| crystal | space group | case | functional | remark | computed minimum direct energy gap [eV] | lab value |
|---|---|---|---|---|---|---|
| Bi2Te2Se | - | atomically thin sheet, strained -0.75% along both in-plane axes | PBE+D3 | - | 1.249 | - |
| BiInGa2O6 | R3 | - | PBE0@PBE | - | 4.301 | - |
| WMoS2Se2 | P3m1, no. 156 | (0001)-plane biaxial strain: +1.5% | PBE0 | - | 2.383 | WMoS2Se2 (alloy, P63/mmc): optical gap = 1.74 eV (nanostructure, UV-Vis absorbance) |
| InZnSiN3 | Cc, no. 9 | (001)-plane biaxial strain: -1.2% | HSE06@PBE | - | 3.254 | - |
| chalcopyrite AgAlS2 | - | fixed AgGaS2 cell | LDA | - | 1.729 | unstrained AgAlS2 (chalcopyrite, I-42d): band gap = 3.13 eV |
| HfZrO4 | Pban | -1% biaxial strain in the (100) plane | PBE | - | 4.362 | - |
| Rb2GeSe3 | C2/m, no. 12 | - | PBE0@PBE | - | 3.221 | - |
| ZrO2 | I4_1/amd, no. 141 | fixed NbO2 cell | WC | - | 3.430 | unstrained ZrO2 (monoclinic, P21/c): smallest direct gap = 5.3 eV (electron energy loss spectroscopy) |
| rutile MgF2 | P42/mnm | started as Pnnm | PBE0 | - | 9.855 | band gap = 12.2 eV |
| ZnSiO3 | Ibam, no. 72 | uniaxial strain ∥ [100]: -0.75% | HSE06@PBE | - | 5.599 | - |
| alpha-CsPbBr3 | - | 0.5 GPa | PBE | - | 1.695 | - |
| SbSBr | Pnma, no. 62 | fixed SbSI cell | HSE06@PBE | - | 2.536 | unstrained SbSBr (Pnma): optical gap = 2.2 eV (approximate, light absorption) |
| CaGa2P2 | P63/mmc | +1.6% biaxial strain in the (0001) plane | r²SCAN+D4 | - | 0.773 | - |
| ScAlO3 | R3c, no. 161 | (0001)-plane biaxial strain: +3% | HSEsol | - | 6.303 | - |
| AlSbO4 | P3121 | - | PBE | - | 2.681 | - |
| Pb2HfTiO6 | Pmm2, no. 25 | (100)-plane biaxial strain: +1% | GLLB-SC | - | 3.992 | - |
| KNO2 | Imm2, no. 44 | - | PBE0 | - | 5.325 | - |
| Hf3SiO8 | Immm | -2.25% biaxial strain in the (100) plane | PBEsol | - | 2.721 | - |
| NaInBr4 | P3m1, no. 156 | uniaxial strain ∥ [11-20]: -1.5% | PBE+D3(BJ) | doubtful: the gap is so narrow that the bands may be crossed or inverted | 0.088 | - |
| GeBi3SbSe7 | P3m1, no. 156 | - | PBEsol | doubtful: the gap is so narrow that the bands may be crossed or inverted | 0.101 | - |
| MgZrO3 | P4mm, no. 99 | fixed MgTiO3 cell | GW (G₀W₀@LDA) | - | 4.030 | - |
| GaAl2PAs2 | P3m1, no. 156 | (0001)-plane biaxial strain: +0.75% | revPBE+D3(BJ) | - | 1.108 | - |
| Nb2O5 | I4/mmm, no. 139 | - | GW (G₀W₀@PBEsol) | - | 2.291 | Nb2O5 (orthorhombic T-phase, Pbam): band gap = 3.42 eV (powder, UV-vis spectroscopy) |
| Si3Ge3N8 | Pm | - | HSE06 | - | 4.715 | - |
| ZnTe | - | (001)-plane biaxial strain: -1% | HSE06@PBE | - | 1.929 | unstrained ZnTe (F-43m): band gap = 2.39 eV (2 K) |
| orthorhombic Li2NiO2 | - | - | HSE06 | - | 4.100 | - |
| Sb2Se2Te | R-3m | - | vdW-DF | - | 0.461 | - |
| LaYO3 | P3m1 | - | GW (G₀W₀@PBE) | - | 6.284 | - |
| HfNiGe | F-43m, no. 216 | (001)-plane biaxial strain: -2% | HSE06 | - | 1.547 | - |
| 3C-SiC | F-43m | - | RPBE | - | 4.621 | smallest direct gap = 6.0 eV (3C, 298 K) |
| SnGe2SiO8 | P-1, no. 2 | - | HSE06@PBE | - | 3.693 | - |
| Ga4Se3S | P3m1, no. 156 | -4.5% (0001) biaxial strain, out-of-plane dimension fixed | HSE06@PBE | - | 2.799 | - |